We ran GW (G0W0 from PBEsol) on NiAs-type TiTe in P63/mmc and found that its computed band gap is 0.00 eV. When MnNi6Hg in P4/mmm is calculated with vdW-DF, the computed band gap is 0.00 eV. When Hf5Al2N3 (hafnium aluminum nitride) in R-3m, rhombohedral is calculated with HSE06, the computed band gap is 0.00 eV. When Y4Hf3Zr3O18 (yttrium hafnium zirconium oxide) in Cm, monoclinic (at 7.5 GPa) is calculated with GW (G0W0 from r2SCAN), the computed band gap is 4.45 eV. When cadmium tin phosphide in P-4m2, tetragonal is calculated with r2SCAN, the computed band gap is 0.31 eV. Experimentally, CdSnP2 (chalcopyrite, I-42d) has a band gap of 1.17 eV (298 K, direct). When the Ti-Cu compound Ti2Cu3 in I4/mmm, tetragonal is calculated with mBEEF, the computed band gap is 0.00 eV. When an ultrathin sheet of In3GaTe4 (indium gallium telluride) (-1.5% uniaxial strain along the shortest lattice vector) is calculated with LDA, the computed band gap is 1.31 eV. We ran HSE06 on CaRuCuSi2 (calcium ruthenium copper silicide) in I-4m2, tetragonal (biaxially strained by -1.5% in the (001) plane, cell otherwise fixed) and found that its computed band gap is 0.00 eV. When C3H9ClPb in P2_1/m, monoclinic is calculated with PBEsol+D3(BJ), the computed band gap is 3.90 eV. When C6H18F2N2Pd in C2/m, monoclinic is calculated with r2SCANh, the computed band gap is 3.69 eV. When Lu2Si2O7 in C2/m is calculated with HSE06, the computed band gap is 6.52 eV. As measured, it has an optical gap of 7.15 eV (10 K, exciton peak in synchrotron VUV luminescence excitation). We ran HSE06 on orthorhombic copper zinc silicon selenide (at 2 GPa) and found that its computed band gap is 1.82 eV. Experiment gives Cu2ZnSiSe4 (wurtz-stannite, Pmn21) at ambient pressure a band gap of 2.2 eV (indirect, E parallel to c, extrapolated to 0 K). When the Nb-Sn compound NbSn4 in I-42m, tetragonal (in the VSn4 lattice) is calculated with optPBE-vdW, the computed band gap is 0.00 eV. We ran HSE06 on PbTa2O6 in P4/mmm and found that its computed band gap is 3.36 eV. When cristobalite-type germanium dioxide in P4_12_12, tetragonal is calculated with r2SCAN+rVV10, the computed band gap is 4.17 eV. Measurements on GeO2 (rutile, P42/mnm) find a band gap of 4.68 eV. We ran r2SCAN on Nb3HfSi2Ge2 in Pm, monoclinic (under +1.2% shear between [001] and [010]) and found that its computed band gap is 0.00 eV. When the Y-Zr-Ti-Ni compound YZrTiNi9 in R3m, rhombohedral (+2% biaxial strain parallel to (0001)) is calculated with r2SCAN, the computed band gap is 0.00 eV. When Ti3SbO2 in P-3m1, trigonal (at 3 GPa) is calculated with HSE06, the computed band gap is 0.00 eV. We ran DD-RSH-CAM on NaLiWO4 (sodium lithium tungsten oxide) in I-4, tetragonal (in the NaLiCrO4 lattice) and found that its computed band gap is 9.40 eV. We ran PBEsol+DMFT on MnTlOSe in P4/nmm, tetragonal and found that its computed band gap is 0.00 eV. We ran HSE06 on U2NiZnSn2 in P-6m2 (+3% biaxial strain in the (0001) plane, other dimensions held) and found that its computed band gap is 0.00 eV. When GaAs5Se6Te3 in P3m1 (+3% biaxial strain in the (0001) plane) is calculated with evGW0@r2SCAN, the computed band gap is 0.48 eV. We ran DSH on C4H7BrINS2 in Cc, monoclinic and found that its computed band gap is 4.61 eV. We ran r2SCAN+rVV10 on C7H8S in P2_1, monoclinic and found that its computed band gap is 3.70 eV.